First-principles data

compound, symmetry, case, experiment, functional, remark, result
Co₅Pd₃, "C2/m, No. 12", -3% uniaxial strain parallel to [010], -, PET-OMat-S (machine-learned potential), -, V/N 12.6 A^3/atom
Al₇Te₁₀, "R32, No. 155", (10-10) in-plane biaxial strain of +0.5%, -, DFT (LDA), "doubtful: the k-points may have missed a band edge, or a crossing of bands", effective mass of electrons 0.71 m_e
BaZrO₃, "I4/mcm, No. 140", -1% uniaxial strain parallel to [001], -, DFT-PBEsol, -, min. optical phonon freq. at Γ (imag. as negative) -49.57 cm-1
Mn, "Im-3m, No. 229", -, "Mn (I-43m): volume 12.21 Å³/atom (298 K, diffraction)", DFT-r2SCAN, not the ground state, V/N 10.7 A^3/atom
PbHfCSn, "P3m1, No. 156", -, -, DFT (LDA), doubtful: it includes the strain energy of another functional's geometry, E_form 0.34 eV/atom
ScCu₄In₃O₈, "C2/m, No. 12", "(001) plane strained biaxially by +1.6%, remaining dimensions unchanged", -, MACE-MPA-0 (machine-learned potential), -, elastic strain energy 6.514 meV atom⁻¹; average in-plane stress (tensile positive) 4.483 GPa
ordered Hf₀.₅Zr₀.₅O₂, "P-4m2, No. 115", (110) in-plane biaxial strain of +0.8%, -, PBE0@PBE, -, calculated band gap 7.01 eV
MoGeSi, "I4mm, No. 107", +0.75% uniaxial strain parallel to [001], -, DFT-PBEsol, -, V/N 14.1 A^3/atom
BaSr₂Zr₃O₉, "Cmmm, No. 65", -, -, rigid-ion Morse (force field), -, V/N 14.5 A^3/atom
CdPbO₂, "P2₁/m, No. 11", -, -, mBJ, -, effective mass of electrons 0.44 m_e
Mn₂PBr, "R3m, No. 160", pressurized to 3 GPa, -, rev-vdW-DF2, -, magnetic moment per atom 0.48 Bohr magnetons per atom
ZrTiP₂Cl₂, -, "two-dimensional structure, +0.5% in-plane biaxial strain", -, DFT-PBEsol, doubtful, average DOS within approximately ±0.2 eV of the Fermi level 0.143 states/eV per atom